Computed values

At the PBEsol level, monoclinic SnSi5Ge6 (C2, monoclinic) (-1% biaxial strain parallel to (010)) shows a lattice parameter along the a axis of 12.45 angstrom, a b-axis lattice constant of 5.668 angstrom, a unit cell dimension c of 7.891 angstrom, a mass density of 4.367 g/cm3, an average nearest-neighbor distance of 2.403 angstrom and a minimum first-shell distance around Si of 2.382 angstrom. At the PBEsol level, Zn2SSe (P-4m2) (remark: without LO-TO splitting) shows a highest optical phonon frequency at Γ of 285 cm^-1. At the r²SCAN level, a two-dimensional crystal of Ga5AlSe6 (-0.75% equibiaxial in-plane strain) (remark: doubtful) shows a CBM depth below vacuum of 3.50 eV. According to PBE+U, tetragonal Ni2Na4Cs2O5 (P42/mnm, tetragonal) has a lattice parameter along the a axis of 6.635 angstrom and a unit cell dimension c of 10.29 angstrom. At the r²SCAN level, orthorhombic NbInTe4 (Imma, orthorhombic) shows a mass density of 6.161 g/cm3, an average nearest-neighbor distance of 2.836 angstrom, a lattice parameter along the a axis of 7.490 angstrom, a b-axis lattice constant of 8.560 angstrom, a unit cell dimension c of 12.07 angstrom and a mean distance d_avg of the 6 nearest atoms from the In site of 2.988 angstrom. At the PBE level, a two-dimensional crystal of SnTiSe4 (-0.8% equibiaxial in-plane strain) shows an energy relative to the unstrained structure of 1.485 meV atom⁻¹ and an average in-plane stress (tensile positive) of -0.595 N/m. According to r2SCAN+SOC, cubic Zn2Ta (Fd-3m, cubic) (at the lattice parameters of HfZn2) has a theoretical energy band gap of 0.00 eV. According to PET-OMat-S+D3(BJ) (machine-learned potential), tetragonal AlTaO4 (aluminum tantalate) (P-4m2, tetragonal) (at 16 GPa) has a volume per atom of 9.2 Å3/atom. When AlTaO4 (C2/m) at ambient pressure is measured, the volume is 11.73 Å³/atom (diffraction). According to rVV10, CrNbS4 (P-6m2) (-0.5% biaxial strain in the (0001) plane) (remark: doubtful) has a lattice parameter along the a axis of 3.221 angstrom, a unit cell dimension c of 12.15 angstrom, a mass density of 4.156 g/cm3, an average nearest-neighbor distance of 2.412 angstrom, a minimum first-shell distance around Nb of 2.471 angstrom and a distance from niobium to the furthest atom in its first coordination sphere of 2.471 angstrom. At the PET-OMAD-S (machine-learned potential) level, tetragonal SnZrPb2O6 (I4mm, tetragonal) shows a ΔE relative to the Pmm2 configuration of -13.18 meV atom⁻¹. At the PBE+D4 level, a two-dimensional crystal of Bi2S3 (bismuth sulfide) shows a theoretical energy band gap of 1.14 eV. According to PBEsol, monoclinic BiAuTe2O8 (P2, monoclinic) (remark: doubtful: the cell's symmetry or starting geometry may have kept it from a lower structure) has a hole conductivity effective mass (directional harmonic mean) of 2.380 m0.